Computed values

Formula	Symmetry	Case	Theory	Remark	Highest zone-center phonon [cm⁻¹]	experiment
α-MoB2	P6/mmm	at 5 GPa	PET-OMAD-S (machine-learned potential)	without LO-TO splitting	870	-
ordered Cd<sub>0.5</sub>Zn<sub>0.5</sub>O	No. 156	-	GGA-PBEsol	without LO-TO splitting	536	-
Hf<sub>2</sub>VCN<sub>2</sub>	No. 156	-	PET-OMat-S (machine-learned potential)	without LO-TO splitting	640	-
RbBr	Fm-3m	on the lattice of KBr	GGA-PBE	without LO-TO splitting	105	RbBr (Fm-3m): highest zone-centre phonon = 88 cm⁻¹ (film, far-infrared transmission)
Rb<sub>3</sub>NbO<sub>8</sub> (rubidium niobium oxide)	No. 121	-	GGA-PBEsol	without LO-TO splitting	913	highest zone-centre phonon = 838 cm⁻¹ (powder, Raman)
L11 PtCu	No. 166	uniaxially strained by +4.5% along [0001]	SevenNet-0 (machine-learned potential)	without LO-TO splitting	195	-
HfWCN	No. 156	-	PET-OMAD-S (machine-learned potential)	without LO-TO splitting	724	-
β-cristobalite SiO<sub>2</sub>	No. 122	-	GGA-PBEsol	without LO-TO splitting	1110	SiO2 (rutile (stishovite), P42/mnm): highest zone-centre phonon = 967 cm⁻¹ (Raman scattering)